Simulation summary

With r2SCAN, we obtain for LaNbO4 in C2/c, no. 15 a V/N of 13.9 Å3/atom.
With r2SCAN, we obtain for LiMgZr4N6 in Pmmm a V/N of 11.6 Å3/atom.
With r2SCAN, we obtain for TaO2 in Fm-3m a V/N of 10.3 Å3/atom. When TaO2 (I41/a) is measured, the volume is 11.31 Å³/atom (diffraction).
With r2SCAN, we obtain for Mn4CuGa2 in I4/mmm a V/N of 14.1 Å3/atom.
Calculations on Mg2Rh3Al5 in R-3m, no. 166 with r2SCAN yield a V/N of 14.4 Å3/atom.
With r2SCAN, we obtain for Pd6ThO8 in Fm-3m a V/N of 15.3 Å3/atom.
Calculations on RbWN2 in Fd-3m with r2SCAN yield a V/N of 20.4 Å3/atom.
Calculations on Sc2AsTe in P63/mmc with r2SCAN+rVV10 yield a V/N of 22.6 Å3/atom.
Calculations on NiO2 in Fd-3m, no. 227 with r2SCAN+U+rVV10 yield a V/N of 9.9 Å3/atom.
With HSE06, we obtain for CdGaAsTe in R3m, no. 160 a V/N of 28.5 Å3/atom.
With r2SCAN, we obtain for InGa4AlN6 in Pmm2, no. 25 a V/N of 11.8 Å3/atom.
With r2SCAN, we obtain for SiBAs in Imm2, no. 44 a V/N of 15.7 Å3/atom.
Calculations on Bi3SbAs2 in Cmc2_1, no. 36 with r2SCAN yield a V/N of 31.7 Å3/atom.
Calculations on TaO2Br in P6/mmm, no. 191 with r2SCAN yield a V/N of 27.5 Å3/atom.
Calculations on MgSnSbAs in I2_12_12_1, no. 24 with r2SCAN yield a V/N of 31.0 Å3/atom.
With r2SCAN+U, we obtain for CrMoO3 in R3c, no. 161 a V/N of 10.8 Å3/atom.
With r2SCAN+U, we obtain for Cs12Cu5V6O24 in C2/m a V/N of 22.4 Å3/atom.
Calculations on Ag4NiMnAl2O8 in P2/m, no. 10 with r2SCAN+U yield a V/N of 11.4 Å3/atom.
With r2SCAN+rVV10, we obtain for Mn2Sb2S5 in C2/m, no. 12 a V/N of 21.7 Å3/atom.
With r2SCAN+rVV10, we obtain for Cs2Au3 in R-3m, no. 166 a V/N of 33.0 Å3/atom.
With HSE06, we obtain for CaInGaO4 in Pnma, no. 62 a V/N of 11.4 Å3/atom.
Calculations on rhombohedral Lu6MoO12 with r2SCAN yield a V/N of 12.7 Å3/atom.
Calculations on Mg3B2 in R-3m, no. 166 with r2SCAN+rVV10 yield a V/N of 14.5 Å3/atom.
Calculations on Pt5AgP in P4/mmm, no. 123 with r2SCAN+rVV10 yield a V/N of 15.4 Å3/atom.
With HSE06, we obtain for half-Heusler ScPtSb in F-43m, no. 216 a V/N of 21.2 Å3/atom.
Calculations on Ti5ZnB8 in P-6m2, no. 187 with r2SCAN yield a V/N of 9.7 Å3/atom.
With r2SCAN, we obtain for Ni14O15 in C2/m, no. 12 a V/N of 9.2 Å3/atom.
Calculations on LiCoCu2 in P-6m2, no. 187 with r2SCAN yield a V/N of 11.6 Å3/atom.
Calculations on Cs2NaP3O9 in R3 with r2SCAN yield a V/N of 17.4 Å3/atom.
Calculations on La4RhH12 in Im-3m with r2SCAN yield a V/N of 11.8 Å3/atom.
Calculations on monoclinic tridymite (SiO2) in Cc, no. 9 with r2SCAN yield a V/N of 14.8 Å3/atom. Experimentally, SiO2 (Cc) has a volume of 14.74 Å³/atom (298 K, diffraction).
Calculations on ReOs2Al3Ge2 in P4/mmm, no. 123 with r2SCAN yield a V/N of 13.9 Å3/atom.